Computed values

[r2SCAN] WSi (space group P4/nmm, No. 129): mass density = 12.58 g/cm3, formation energy with respect to competing phases = 6 meV per atom, crystal binding energy relative to isolated atoms = 6.55 eV/atom, total density of states (TDOS) at EF = 0.19 per eV per atom
[r2SCAN] Sr4Ir6O19 (space group I23, No. 197): maximum magnetic moment on an individual atom = 0.51 μB, magnetization = 0.00 T, magnitude of the spin polarisation of the Fermi-level density of states = 0.00 %, energy gain of the FM state over the most stable alternative spin configuration = -19 meV per magnetic atom
[Meep, on r²SCAN] Pr3Pd4Ge4 (space group Immm, No. 71): wire-grid extinction ratio (ER) at λ = 248 nm = 28.3 dB, wire grid polarizer transmission (248 nm) = 45 %
[r2SCAN] Bi2RuO6 (space group P42/mnm, No. 136): E_form = -1.1 eV/atom
[AMSET without the carriers' screening of phonons (r²SCAN's bands fitted to HSE06's, with spin-orbit coupling)] Sc2GeTe4 (space group C2/m): ratio of POP to total scattering rate for holes in the pristine crystal at T = 300 K = 98 %, thermoelectric power factor (PF) anisotropy ratio, best/worst axis, with hole doping optimized for the best axis (AMSET, T = 300 K) = 4.2, AMSET best-axis power factor S²σ at optimal hole doping at 300 K = 10.0 μW/(cm K²), AMSET electrical conductivity at 300 K for a hole concentration of 10¹⁹ cm⁻³ = 57 S/cm, μh (p = 10¹⁹ cm⁻³, 300 K, AMSET) = 36 cm²/(V s)
[Boltzmann equation in r²SCAN+rVV10] CaZn2P2 (space group P-3m1): fraction of the phonon thermal conductivity carried by interband tunneling at 300 K (r2SCAN BTE) = 2.00 %, ratio of maximum to minimum directional lattice thermal conductivity at 300 K from the Boltzmann transport equation with the r2SCAN functional = 1.51, minimum principal component of κph(300 K) from the BTE at the r²SCAN level = 5.30 W/mK, ⟨Γ/ω⟩ (phonon BTE, r2SCAN, 300 K) = 2.20 %, average lattice thermal conductivity at 300 K (r2SCAN+rVV10) = 7.09 W/mK; vs measured: thermal conductivity = 3.3 W/(m K) (295 K, experimental lattice thermal conductivity)
[r²SCAN+rVV10] La2SiO2 (space group I4/mmm, No. 139): E_form = -2.5 eV/atom
[HSE06] BeIn2O4 (space group Pnma): calculated band gap = 3.4 eV